body-centered cubic Cu, at p = 9 GPa | LDA | DOS within ~0.2 eV of EF: 0.284 states/eV per atom | mean magnitude of the group velocity on the Fermi surface: 11.40 10⁵ m/s | relative enthalpy ΔH (vs. HCP): 31.62 meV atom⁻¹
HfZr₂Se₆ (space group I4/mmm) | PBEsol | E_form: -1.02 eV atom⁻¹
CaCoNiP2 (space group I-4m2), on the lattice of CaCoNiAs2 | PBE | DOS within ~0.2 eV of EF: 0.836 states/eV per atom
GeSb₂Se₂Te₂ (space group Imm2) | PET-MAD-S 1.6 (machine-learned potential) (remark: without LO-TO splitting) | highest optical phonon frequency at Γ: 223 1/cm
cubic GaP | MACE-MPA-0+D3(BJ) (machine-learned potential) | Hill-averaged shear modulus GH: 39.44 GPa | E_VRH: 102.1 GPa | elastic tensor component C11: 119.4 GPa | elastic tensor component C12: 64.65 GPa | elastic tensor component C44: 50.35 GPa | VRH Poisson's ratio: 0.295; vs measured: shear modulus 56 GPa (polycrystal, 298 K), Young's modulus 142 GPa, C11 140 GPa, C12 63.98 GPa (single crystal, 300 K), C44 70.33 GPa (single crystal, 300 K), Poisson's ratio 0.31 (single crystal)
AlIn₂GaN₄ (space group Cm) | HSE06@PBE | theoretical band gap Eg: 1.72 eV
nitratine (NaNO₃), +1.5% shear deformation between [0001] and [11-20] | LDA (remark: doubtful) | harmonic average of the effective mass of holes over crystal directions: 6.548 m_0
MnTiAsBi (space group P3m1) | PBE | calculated density: 8.027 g/cc | mean nearest-neighbour distance: 2.633 angstrom | unit-cell parameter a: 3.759 angstrom | unit-cell parameter c: 6.539 angstrom | average of the 6 shortest interatomic distances from the Bi site: 2.862 angstrom
rocksalt BaS, (001)-plane biaxial strain: +0.5% | GW (G₀W₀@LDA) | theoretical Eg (direct): 3.723 eV; vs measured: unstrained BaS (NaCl structure, Fm-3m): smallest direct gap 3.94 eV (2 K, at X)
YScInN₃ (space group C2/m) | PET-MAD-S 1.6 (machine-learned potential) | mean atomic volume: 12.9 Å³ per atom
InTe, 2D sheet, cell parameters taken from InSe | r²SCAN | ionisation energy: 5.25 eV
LaAgTa₂O₇ (space group I-4m2), uniaxially strained by -3% along [110] | PBEsol | conduction-band effective mass: 0.51 m_0
NaCrO₂ (space group C2/m), +2.25% shear deformation between [010] and [001] | r²SCAN | largest on-site spin moment: 2.827 μB | total energy per atom referenced to zero strain: 1.118 meV atom⁻¹ | shearing stress (τ): 1.567 GPa
Mo₃ReS₆Se₂ (space group P3m1), +3% shear deformation between [1-100] and [11-20] | r2SCAN+D3(BJ) | mean nearest-neighbour distance: 2.408 angstrom | minimum distance from S to its nearest neighbors: 2.356 angstrom | longest center-to-vertex distance in the S coordination polyhedron: 2.421 angstrom
PtPdNi₂Ge₄ (space group Pm) | LDA | mean atomic volume: 14.4 Å³ per atom
IrNiSi (space group F-43m) | LDA | calculated density: 11.44 g/cc | mean nearest-neighbour distance: 2.360 angstrom | unit-cell parameter a: 5.451 angstrom | average of the 4 shortest interatomic distances from the Ir site: 2.360 angstrom
NiO, sheet | r²SCAN (remark: doubtful) | E_vac − EF: 5.02 eV
AsTe (space group Fm-3m), uniaxially strained by +2.4% along [111] | r²SCAN | mean atomic volume: 25.8 Å³ per atom
Sr₂SnHfO₆ (space group P4/mmm) | PBE | theoretical Eg (direct): 2.832 eV
BiSbSeTe₂ (space group Cm), (001)-plane biaxial strain: -2% | r2SCAN0 | theoretical band gap Eg: 1.00 eV
Cd₃BiNAs₂ (space group P-6m2), at p = 6 GPa | r²SCAN | unit-cell parameter a: 4.260 angstrom | unit-cell parameter c: 10.84 angstrom | calculated density: 6.920 g/cc | mean nearest-neighbour distance: 2.411 angstrom | minimum distance from N to its nearest neighbors: 2.366 angstrom | longest center-to-vertex distance in the N coordination polyhedron: 2.459 angstrom
Ti₂Co₂GeSi (space group Pmn2₁) | LDA | DOS within ~0.4 eV of EF: 0.804 states/eV per atom
α-Ga₂O₃, (11-20)-plane biaxial strain: -0.5% | PBE | perpendicular strain ε⊥ along the (11-20) normal: 0.389 %
ordered Ca₃P₀.₅As₁.₅ (space group R-3m) | PBEsol | mean atomic volume: 30.9 Å³ per atom
AlGaCO (space group R3m) | PBEsol | lowest zone-centre optic mode frequency (negative when imaginary): 143.7 1/cm
NbReS₄, 2D sheet, biaxially strained in plane by +2.4% | HSE06@PBE | theoretical Eg (direct): 1.794 eV
GaAl₂Sb₃ (space group Imm2), uniaxially strained by -1% along [010] | PBE | unit-cell parameter a: 4.410 angstrom | lattice constant b: 13.08 angstrom | unit-cell parameter c: 6.245 angstrom | calculated density: 4.508 g/cc | mean nearest-neighbour distance: 2.686 angstrom | minimum distance from Ga to its nearest neighbors: 2.683 angstrom
CGeSi₄ (space group Imm2) | GFN1-xTB (tight binding) | mean atomic volume: 18.1 Å³ per atom
GaB₅N₅P (space group Amm2) | PBE+D3(BJ) | theoretical band gap Eg: 0.55 eV
Ga₂AlN₂P (space group P3m1) | PBE | mean atomic volume: 14.1 Å³ per atom
HfGeO₄ (space group P-4m2) | r²SCAN (remark: doubtful: it includes the strain energy of another functional's geometry) | E_form: -2.59 eV atom⁻¹
Sn₂Cd₂SeTe₃ (space group Pm), cell parameters taken from Sn₂Ge₂SeTe₃ | LDA | DOS within ~0.2 eV of EF: 0.231 states/eV per atom